Calculated properties

At the DFT-LDA level, Cd at the Ga position (site 3 of 3) in Ga3AlAs2P2 (P1, no. 1) (1 in 12) shows a theoretical widest band gap in the vicinity of the Fermi level of 0.784 eV and a theoretical occupied-unoccupied gap of 0.000 eV.

According to GGA-PBE, CuBS2 (I-42d) has a theoretical widest band gap in the vicinity of the Fermi level of 1.790 eV and a theoretical occupied-unoccupied gap of 1.790 eV. Experiment gives it an optical gap of 3.61 eV (at an unstated temperature, by diffuse reflectance, on a powder).

At the PBEsol+D3 level, a neutral vacant O site (site 1 of 6) in alpha-Bi2SeO5 (Aem2, no. 39) (32-atom cell) shows a theoretical widest band gap in the vicinity of the Fermi level of 1.335 eV and a theoretical occupied-unoccupied gap of 1.335 eV.

At the HSE level, ordered MgS0.5Se0.5 (R-3m, no. 166) shows a theoretical widest band gap in the vicinity of the Fermi level of 2.811 eV and a theoretical occupied-unoccupied gap of 2.811 eV.

According to HSE06@PBE, LiAuO (Cmme, no. 67) has a theoretical widest band gap in the vicinity of the Fermi level of 1.734 eV and a theoretical occupied-unoccupied gap of 1.734 eV.

At the PBE+D3(BJ) level, a neutral I-on-Se antisite in SbSeI (P2_1/c, no. 14) (36-atom cell) shows a theoretical widest band gap in the vicinity of the Fermi level of 1.248 eV and a theoretical occupied-unoccupied gap of 0.000 eV. In experiments on undoped SbSeI (Pnma), the band gap is 1.66 eV.

At the r²SCANh level, Cl at the S position (next to 3 Cd and 1 Mn) in Cd2MnS3 (P3m1, no. 156) (1 in 12) (remark: not the ground state; doubtful: the moment doesn't fit the electron count, so bands are partly filled on this k-mesh) shows a theoretical widest band gap in the vicinity of the Fermi level of 1.212 eV, a theoretical occupied-unoccupied gap of 0.000 eV, a total spin magnetic moment of the cell of 19.5 μ_B and a largest single-site spin moment (m_max) of 4.482 μ_B.

According to PBEsol0, O3-type NaCrS2 (R-3m, no. 166) has a theoretical widest band gap in the vicinity of the Fermi level of 3.028 eV, a theoretical occupied-unoccupied gap of 3.028 eV and a largest single-site spin moment (m_max) of 2.889 μ_B. As measured, it has an ordered moment of 2.48 μB (for Cr, powder neutron diffraction).

At the PBE+D3(BJ) level, CdCl2 (R-3m, no. 166) shows a theoretical widest band gap in the vicinity of the Fermi level of 3.458 eV and a theoretical occupied-unoccupied gap of 3.458 eV. Experiment gives it a band gap of 6.4 eV (single crystal, near-normal-incidence reflectance).

According to r²SCAN, a neutral vacant Ga site in wurtzite GaN (P6_3mc, no. 186) (36-atom cell) has a theoretical widest band gap in the vicinity of the Fermi level of 1.520 eV and a theoretical occupied-unoccupied gap of 0.271 eV. As measured, undoped GaN (wurtzite, P63mc) has a band gap of 3.4 eV (at Γ).

At the r²SCAN level, a neutral vacant Mg site in Mg4SnSiO8 (F-43m, no. 216) (28-atom cell) shows a theoretical widest band gap in the vicinity of the Fermi level of 2.910 eV and a theoretical occupied-unoccupied gap of 0.000 eV.

At the rSCAN level, a neutral vacant Nb site in ferroelectric LiNbO3 (R3c, no. 161) (40-atom cell) shows a theoretical widest band gap in the vicinity of the Fermi level of 1.759 eV and a theoretical occupied-unoccupied gap of 0.000 eV. Experimentally, undoped LiNbO3 (R3c) has an optical gap of 3.79 eV.

At the GGA-PBE level, a neutral Sb-on-Te antisite (3-fold site) in a sheet of Sb2Te3 (35-atom cell) shows a theoretical widest band gap in the vicinity of the Fermi level of 0.610 eV and a theoretical occupied-unoccupied gap of 0.000 eV.

At the revPBE+D3(BJ) level, ordered Sn0.2Si0.8C (Cm, no. 8) shows a theoretical widest band gap in the vicinity of the Fermi level of 1.027 eV and a theoretical occupied-unoccupied gap of 1.027 eV.

At the RPBE level, a neutral S-on-W antisite in WMoSSe3 (P3m1, no. 156) (24-atom cell) shows a theoretical widest band gap in the vicinity of the Fermi level of 0.371 eV and a theoretical occupied-unoccupied gap of 0.000 eV.

According to HSE, As at the S position (site 1 of 3) in Cd4ZnS3Se2 (Cm, no. 8) (1 in 9) has a theoretical widest band gap in the vicinity of the Fermi level of 1.448 eV and a theoretical occupied-unoccupied gap of 0.000 eV.

According to GGA-PBE, a neutral Sb-on-Te antisite in LiSbTe2 (R-3m, no. 166) (under -1% of biaxial strain in the (0001) plane (on the ordered crystal's own axes), 28-atom cell) has a theoretical widest band gap in the vicinity of the Fermi level of 0.741 eV and a theoretical occupied-unoccupied gap of 0.000 eV.

At the HSE06@PBE level, a neutral vacant S site (site 1 of 3) in W2Mo2S3Se5 (Pm, no. 6) (24-atom cell) shows a theoretical widest band gap in the vicinity of the Fermi level of 1.111 eV and a theoretical occupied-unoccupied gap of 1.111 eV.

At the HSE06@PBE level, a neutral Al-on-Ga antisite (site 1 of 3) in InGa3Al2N6 (Cm) (24-atom cell) shows a theoretical widest band gap in the vicinity of the Fermi level of 2.905 eV and a theoretical occupied-unoccupied gap of 2.905 eV.

At the DFT-LDA level, a neutral vacant S site (site 5 of 6) in W2MoS6 (Cm, no. 8) (36-atom cell) shows a theoretical widest band gap in the vicinity of the Fermi level of 0.475 eV and a theoretical occupied-unoccupied gap of 0.475 eV.

According to GGA-PBE, SnSi5C6 (P3m1, no. 156) has a theoretical widest band gap in the vicinity of the Fermi level of 0.782 eV and a theoretical occupied-unoccupied gap of 0.782 eV.

According to optB88-vdW, YScAlN3 (Pm) has a theoretical widest band gap in the vicinity of the Fermi level of 0.690 eV and a theoretical occupied-unoccupied gap of 0.690 eV.

At the PBE0 level, a neutral F self-interstitial in rutile-type NiF2 (24-atom cell) (remark: doubtful) shows a theoretical widest band gap in the vicinity of the Fermi level of 2.739 eV. When undoped NiF2 (P42/mnm) is measured, the band gap is 9.0 eV.

According to GGA-PBEsol, B5P3As2 (Imm2, no. 44) has a theoretical widest band gap in the vicinity of the Fermi level of 0.953 eV and a theoretical occupied-unoccupied gap of 0.953 eV.

At the HSE06@PBE level, P substituting for N (site 6 of 6) in InGaN2 (Cm) (1 in 18) shows a theoretical widest band gap in the vicinity of the Fermi level of 1.034 eV and a theoretical occupied-unoccupied gap of 1.034 eV. Experimentally, In0.5Ga0.5N (alloy, wurtzite, P63mc) has a band gap of 1.75 eV (film, 295 K, optical absorption).

At the HSE06@PBE level, Pb2Si3C5 (C2, no. 5) shows a theoretical widest band gap in the vicinity of the Fermi level of 2.457 eV and a theoretical occupied-unoccupied gap of 2.457 eV.

According to GGA-PBE, a neutral vacant Se site (site 2 of 2) in Cd4SSe2Te (P3m1, no. 156) (32-atom cell) has a theoretical widest band gap in the vicinity of the Fermi level of 0.531 eV and a theoretical occupied-unoccupied gap of 0.531 eV.

According to HSE, In2AlP3 (P3m1, no. 156) has a theoretical widest band gap in the vicinity of the Fermi level of 1.888 eV and a theoretical occupied-unoccupied gap of 1.888 eV.

According to GGA-PBEsol, a neutral vacant S site (site 2 of 3) in ordered ZnS0.75Se0.25 (P3m1, no. 156) (32-atom cell) has a theoretical widest band gap in the vicinity of the Fermi level of 1.206 eV and a theoretical occupied-unoccupied gap of 1.206 eV.

According to mBJ, Zn at the Ga position in GaAl3PAs3 (R3m, no. 160) (1 in 4) has a theoretical widest band gap in the vicinity of the Fermi level of 2.071 eV and a theoretical occupied-unoccupied gap of 0.000 eV.

At the HSE06@PBE level, a neutral vacant O site (site 2 of 5) in SiO2 (C2, no. 5) (36-atom cell) shows a theoretical widest band gap in the vicinity of the Fermi level of 6.077 eV and a theoretical occupied-unoccupied gap of 6.077 eV. In the lab, undoped SiO2 (quartz, P3121) shows a band gap of 9.0 eV (approximate).

According to HSE06@PBE, a neutral Al-on-Ga antisite (site 1 of 2) in InGa2AlO6 (R3, no. 146) (40-atom cell) has a theoretical widest band gap in the vicinity of the Fermi level of 4.361 eV and a theoretical occupied-unoccupied gap of 4.361 eV.